Simulation summary

HfAu2 (space group I4/mmm, tetragonal) | DFT-HSE06 | cell length a: 3.551 Å | lattice constant c: 8.745 Å; vs experimental value: a = 3.527, c = 8.663 Å (MoSi2 type)
CrB (chromium monoboride) (space group Cmcm, orthorhombic) | MS2 | cell length a: 2.906 Å | b-axis length: 7.804 Å | lattice constant c: 2.903 Å; vs experimental value: a = 2.978, b = 7.87, c = 2.935 Å (on the paper's own axes)
ThMn12-type titanium beryllide | SCAN | cell length a: 7.315 Å | lattice constant c: 4.161 Å; vs experimental value: a = 7.35, c = 4.19 Å (D2b, alternative cell to larger D2a cell)
calcite-type gallium borate (space group R-3c, rhombohedral) | PBE+D3 | cell length a: 4.612 Å | lattice constant c: 14.304 Å; vs experimental value: a = 4.571, c = 14.192 Å (single crystal, 293 K, single-crystal X-ray diffraction)